First-principles data

Formula & Symmetry & System & Method & Remark & Result & experiment \\
\hline
BaTiRhP2 & I-4m2 & neutral Ti vacancy, 25-atom cell, from the pure elements & GGA-PBEsol & - & ΔEf 2.9 eV & - \\
ordered BiSbS1.5Se1.5 & #26 & ultrathin sheet, number of layers: 1 & HSE06+D3(BJ) & - & CBM effective mass 0.16 m_e & - \\
Rb2AsP2 & #69 & Sn-for-As substitution (Sn_As), 1 out of 6 & r²SCAN & - & length of lattice vector a 9.324 Å; cell parameter along the b axis 9.785 Å; lattice parameter c 14.89 Å; doped-site bond distance d_avg, averaged over the 2 nearest neighbours 2.521 Å; per-atom volume change ΔV/V0 1.869 % & - \\
Zr2VCN2 & Imm2 & - & GGA-PBEsol & - & calculated E_gap 0.0 eV & - \\
gallium monosulfide & #166 & Ge-for-S substitution (Ge_S), 1 out of 14 & DD-r2SCANH & doubtful & calculated max. energy gap near EF 1.389 eV & GaS (3-layer polytype, R-3m): band gap 2.55 eV (film, room-temperature photoluminescence) \\
Sc3As2S & #12 & - & GGA-PBEsol & - & bulk modulus 97 GPa & - \\
RhPt3 & I4/mmm & (100) surface, 5.8 Å film & r²SCAN & - & surface formation energy 2.2 J m-2 & - \\
IrNbSr & #129 & Zr-for-Nb substitution (Zr_Nb), 1 out of 8 & r²SCAN & - & energy of substitution -0.6 eV & - \\
NiBeMg5O8 & #71 & - & r²SCAN & doubtful: the cell and its end members may not have kept one structure & energy relative to the composition-weighted average of Mg6NiO8 and Be6NiO8 in their Fm-3m forms 45.82 meV/atom & - \\
rock-salt lead monoselenide & #225 & Pd-for-Pb substitution (Pd_Pb), 1 out of 16 & GGA-PBEsol & doubtful: the moment doesn't fit the electron count, so bands are partly filled on this k-mesh & net μ_spin per cell 0.508 μ_B; maximum spin magnetic moment on a single atom 0.169 μ_B & - \\
MoTa5 & #12 & (100) facet, 19.6 Å thick film & r2SCAN+SOC & - & work function φ 3.8 eV & - \\
ordered Hg0.4Zn0.6Te & #8 & (010) facet, 8.8 Å thick film & HSEsol & - & calculated E_gap 1.9 eV & - \\
ThCr2Si2-type Co2RbSe2 & #139 & - & HSE03 & - & net spin moment 1.0 μB per atom & - \\
GaCuSr2 & #160 & (11-20) facet, 4.3 Å thick film & r²SCAN & - & density of states within about 0.2 eV of the Fermi energy 1.010 states/eV per atom & - \\
ordered Hf0.5Zr0.5SSe & #12 & ultrathin sheet, number of layers: 5 & HSE06+D3(BJ) & - & calculated Eg^dir 1.458 eV; reciprocal of the direction-averaged inverse hole effective mass 0.242 m_e & - \\
silver tetrathioarsenate & #31 & (100) facet, 11.6 Å thick film & GGA-PBEsol & - & CBM depth below vacuum 4.7 eV & - \\